First-principles data

[DFT (r2SCAN)] Co2Pt7 [P-31m]: atomic volume = 14.6 Å³ per atom
[MACE-MPA-0 (machine-learned potential)] infinite-layer NiLaO₂, at p = 10 GPa: atomic volume = 12.5 Å³ per atom
[PET-OMat-S (machine-learned potential)] PbHgZnSe3 [P3m1]: c11 = 44.28 GPa, c12 = 33.74 GPa, c13 = 26.16 GPa, c33 = 58.89 GPa, c44 = -17.97 GPa
[optPBE-vdW] ZrHf₃Sb₂As₂ [P-3m1, no. 164], P-3m1-type order, 5% pairs of dissimilar atoms (remark: doubtful: it includes the strain energy of another functional's geometry): energy relative to the ordered P3m1 structure = 1.280 meV per atom
[hybrid DFT (HSE06)] Lu-Zn-Ga compound Lu₉ZnGa₂ [Cmmm, no. 65], fixed Y₉ZnGa₂ cell: DOS near E_F (about ±0.4 eV) = 0.824 states/eV per atom
[hybrid DFT (HSE06)] LuBiO4 [P21/c], -1% uniaxial strain along [001]: atomic volume = 13.0 Å³ per atom
[hybrid DFT (HSE06)] Cr-Ni compound Cr₃Ni [Cmmm, no. 65]: atomic volume = 10.9 Å³ per atom
[DFT-PBEsol] Co3BSn [Pm-3m], +0.75% shear strain between [001] and [110]: DOS near E_F (about ±0.2 eV) = 0.670 states/eV per atom, total energy per atom referenced to zero strain = 0.136 meV per atom, shearing stress (τ) = 0.529 GPa
[DFT-PBEsol] CdMgS2 [I-42d] (remark: doubtful: two programs disagree under PBEsol): hole effective mass m_h* harmonically averaged over directions = 0.501 m_e
[DFT-PBEsol] Sr₂SiCN₄ [C2/m, no. 12], -0.8% (001) biaxial strain: lattice parameter a = 11.21 Å, unit-cell edge length b = 3.955 Å, cell length c = 6.701 Å, crystal density = 3.179 g/cm³, mean nearest-neighbour (NN) spacing = 1.700 Å, minimum first-shell coordination distance d_min of C = 1.241 Å
[mBEEF] Sr3PbS4 [P4/mmm]: effective mass of electrons = 0.25 m_e
[SevenNet-0 (machine-learned potential)] lithium silver fluoride Li₃AgF₆ [R3, no. 146] (remark: without LO-TO splitting): maximum zone-center phonon frequency (no LO-TO splitting) = 386 cm⁻¹
[DFT-PBEsol] Hf-Fe compound Hf₅Fe [C2/m, no. 12]: DOS near E_F (about ±0.2 eV) = 1.075 states/eV per atom
[PET-OMat-S (machine-learned potential)] La-Ni compound La₂Ni₁₇ [R-3m, no. 166]: formation energy = -0.16 eV per atom
[MACE-MPA-0 (machine-learned potential)] HgS [P3m1]: formation energy = -0.14 eV per atom [experiment: HgS (α, red, P3121): formation enthalpy -56.9 kJ/mol]
[DFT (r2SCAN)] Hf-Zr-Rh compound HfZrRh₄ [F-43m, no. 216]: crystal density = 11.60 g/cm³, mean nearest-neighbour (NN) spacing = 2.728 Å, lattice parameter a = 7.307 Å, average Rh-site bond length (6 nearest neighbors) = 2.583 Å
[PBEsol+DMFT] Mn-Fe-Pd compound Mn₃FePd₂ [P4/mmm, no. 123]: largest long-lived d-shell local moment in the paramagnetic state = 3.887 μ_B, largest instantaneous d-shell magnetic moment = 3.980 μ_B
[rev-vdW-DF2] V₂ZrHfSe₂Te₆ [Pm, no. 6]: formation energy = -0.65 eV per atom
[r2SCAN+D3(BJ)-ATM] C₇H₄F₂Se [P2₁/m, no. 11]: calculated band-gap energy = 1.39 eV
[HSE06+D3(BJ)] C₁₀H₇Sb₃ [P-1, no. 2], at p = 3 GPa: calculated band-gap energy = 0.17 eV
[PET-OMat-S (machine-learned potential)] Sc-Pd-Al compound Sc₅PdAl₄ [P4/mmm, no. 123]: VRH shear modulus G = 37.52 GPa, Young's modulus E in the Hill approximation = 97.49 GPa, c11 = 102.5 GPa, c12 = 73.83 GPa, c13 = 72.51 GPa, c33 = 89.09 GPa
[PET-OMat-S (machine-learned potential)] yttrium ruthenium phosphide YRu₂P₂ [P4/nmm, no. 129]: wavenumber of the lowest-lying optical phonon at the Brillouin zone centre (negative if imaginary) = 60.62 cm⁻¹
[non-SCC DFTB (tight binding)] beta-cristobalite SiO₂ [I-42d, no. 122], +2.4% (100) biaxial strain, out-of-plane dimension fixed: total energy per atom referenced to zero strain = 6.098 meV per atom, mean in-plane normal stress in the tension-positive convention = 2.854 GPa
[DFT (r2SCAN)] BN [P42/mnm]: atomic volume = 6.2 Å³ per atom [experiment: BN (F-43m): volume 5.91 Å³/atom (diffraction)]